DFT results

TPSS gives Mg2PBr (P-6m2) a volume per atom of 25 Å^3/atom. LDA (VWN) gives the (111) surface of L12 Fe$_3$Pt (Pm$\bar{3}$m, #221) (8.5 Å thick film) (remark: doubtful) a spin polarization near E$_F$ of -42.52 %. r²SCAN+rVV10 predicts that Ti$_2$Ag (I4/mmm, #139) (remark: doubtful: it includes the strain energy of another functional's geometry) has a formation energy of 0.0 eV/atom. Experiment gives it a formation enthalpy of -6.901 kJ/mol (powder, direct synthesis calorimetry). DFT (PBEsol) gives the (10$\bar{1}$0) surface of FePd (P6$_3$/mmc, #194) (7.0 Å thick film) a density of states within about 0.2 eV of the Fermi energy of 0.845 states/eV per atom, a spin polarization near E$_F$ of -64.17 % and a highest spin moment of any atom of 2.968 μ_B. PBE+D3(BJ) predicts that a two-dimensional (2D) nanosheet of Bi$_2$PCl$_2$I (Pmn2$_1$, #31) (2-layer slab) has a computed E$_g$^dir of 1.137 eV. DFT (PBEsol) predicts that Pt replacing Au in AuCu$_3$ (P$\bar{6}$m2, #187) (25% Pt doping) has a lattice parameter a of 2.681 Å, a c-axis lattice parameter of 8.365 Å, a mean distance between the dopant and its 12 nearest neighbours of 2.685 Å and an atomic volume change ΔΩ/Ω$_0$ of -1.151 %. DFT (PBEsol) predicts that InGaNSb (P3m1, #156) (remark: doubtful) has a mean carrier speed at the Fermi energy of 4.416 10⁵ m/s. r2SCAN meta-GGA predicts that cubic TaC (remark: doubtful) has a density of states within about 0.4 eV of the Fermi energy of 0.291 states/eV per atom. HSE06@PBE predicts that α-cristobalite SiO$_2$ (P4$_1$2$_1$2, #92) has a computed largest energy gap near the Fermi level of 7.347 eV and a computed HOMO-LUMO gap of 7.347 eV. When SiO2 (phase not stated) is measured, the band gap is 9.0 eV (300 K). DFT-LDA predicts that a sheet of SnGe3Se4 (P21/m) (1 layer) (remark: doubtful) has an EA of 3.7 eV. DFT (PBEsol) gives the (11$\bar{2}$0) surface of HfNbCN (P3m1, #156) (7.7 Å thick film) a density of states within about 0.2 eV of the Fermi energy of 0.624 states/eV per atom. DFT-LDA gives a sheet of Hf4SeS3Te4 (P3m1) (1 layer) (remark: doubtful: it includes the strain energy of another functional's geometry) a formation energy of -1.1 eV/atom.